DFT results

Task: estimate the GGA-PBE result for a (001)-oriented surface of villiaumite (FNa) (7.0 Å film).
Answer: ionization energy 6.79 eV

Task: estimate the GGA-PBEsol result for a (11-20)-oriented surface of Al2O3 (R-3) (7.2 Å film).
Answer: specific surface energy 1.87 J/m^2
When Al2O3 (phase not stated) is measured, the mean surface energy is 0.9 J/m².

Q: What does r²SCAN give for a (100)-oriented surface of alpha-cristobalite-like CO2 (9.9 Å film)?
A: The ionization energy is 8.64 eV.

Q: What does rVV10 give for Ge4SSe3 (Pm) (remark: doubtful)?
A: The electron effective mass m* is 0.28 m₀.

Task: estimate the GGA-PBEsol result for hafnium replacing tantalum (HfTa) in NTa (P-6m2) (under -2.4% of biaxial strain in the (0001) plane, 5.56% Hf).
Answer: lattice parameter a 2.854 Å, cell length c 2.903 Å, average of the 6 shortest interatomic distances from the doping site 2.225 Å and lattice volume change on a per-atom basis 0.146 %

Q: What does GGA-PBE give for the (10-10) surface of wurtzite GaN (P63mc) (8.4 Å film)?
A: The electron affinity (EA) is 4.15 eV.
In experiments on it, the electron affinity is 4.06 eV ((10-10) face, scanning tunnelling spectroscopy in vacuum).

Task: estimate the GGA-PBE result for a (010)-oriented surface of CrB-type GeY (10.8 Å film).
Answer: specific surface energy 0.94 J/m^2

Q: What does GGA-PBE give for B2OS5Sc2 (C2)?
A: The cell volume per atom is 17.6 A^3/atom.

Q: What does GGA-PBE give for a (11-20)-oriented surface of MoN2W (P3m1) (7.2 Å film)?
A: The density of electronic states g(E) within roughly 0.2 eV on either side of the Fermi level is 0.433 states/eV per atom.

Q: What does rVV10 give for GeBi2Sb2Te7 (P3m1)?
A: The calculated width of the largest electronic gap close to EF is 0.260 eV and the calculated energy gap between occupied and unoccupied states is 0.260 eV.

Task: estimate the GGA-PBE result for a neutral Ir vacancy in IrO2 (P42/mnm) (24-atom cell).
Answer: density of electronic states g(E) within roughly 0.4 eV on either side of the Fermi level 0.542 states/eV per atom

Q: What does PBE+D3 give for a nanosheet of GaInS2 (P-3m1) (2 layers)?
A: The electron affinity (EA) is 4.49 eV.